First-principles data

crystal, space group, case, theory, remark, result, measured
tetragonal LiCuIn2Se4, I-4, -3.6% biaxial strain in the (001) plane, GLLB-SC, -, calculated lowest direct band-gap energy E_dir 1.289 eV, "unstrained LiCuIn2Se4 (alloy, I-42d): band gap = 1.5 eV"
delta1-MoN, -, -2% uniaxial strain along [1-100], PET-MAD-S 1.6 (machine-learned potential), -, volume 10.0 Å³ per atom, unstrained MoN (P63mc): volume = 10.01 Å³/atom (diffraction)
Ru3Ni5Ge2Si2, P3m1, -, PBE, -, electronic DOS in a window of about ±0.4 eV centered on the Fermi energy 0.628 states/eV per atom, -
tetragonal Hg2V2OF6, I4_1/amd, -, PBE+U, -, volume 14.8 Å³ per atom, -
HfO2, Pca21, +1.6% uniaxial strain along [100], PBEsol, -, E_strain 2.743 meV/atom; axial stress under uniaxial loading (tensile positive) 4.899 GPa, -
tetragonal TiO2, P4_2/nmc, -, GW (G0W0@LDA), -, calculated E_g 3.84 eV, TiO2 (phase not stated): band gap = 3.0 eV (bulk)
trigonal GeBi3SbTe7, P3m1, -0.75% biaxial strain in the (0001) plane, rVV10, -, lattice strain perpendicular to the (0001) planes 0.804 %, -
HInO2, Pmn21, -3.6% biaxial strain in the (001) plane, r2SCAN+D4, -, calculated lowest direct band-gap energy E_dir 2.772 eV, "HInO2 (Pmn21): optical gap = 3.7 eV (at an unstated temperature, by diffuse reflectance, on a powder)"
tetragonal Co2Pd, P4/mmm, on the lattice of Co2Cu, TPSS, -, net spin moment 1.37 μB per atom, -
CdBe4Se5, I-4m2, -, SevenNet-0+D3(BJ) (machine-learned potential), without LO-TO splitting, highest-frequency Γ mode without LO–TO splitting 543 cm⁻¹, -
trigonal InBN2, P3m1, -, PET-OMAD-S (machine-learned potential), -, softest optical mode frequency at q = 0 (negative if unstable) 190.8 cm⁻¹, -
trigonal Hf2TiO6, P-3m1, at 15 GPa, PBEsol, -, (V − V_0)/V_0 -5.002 %, -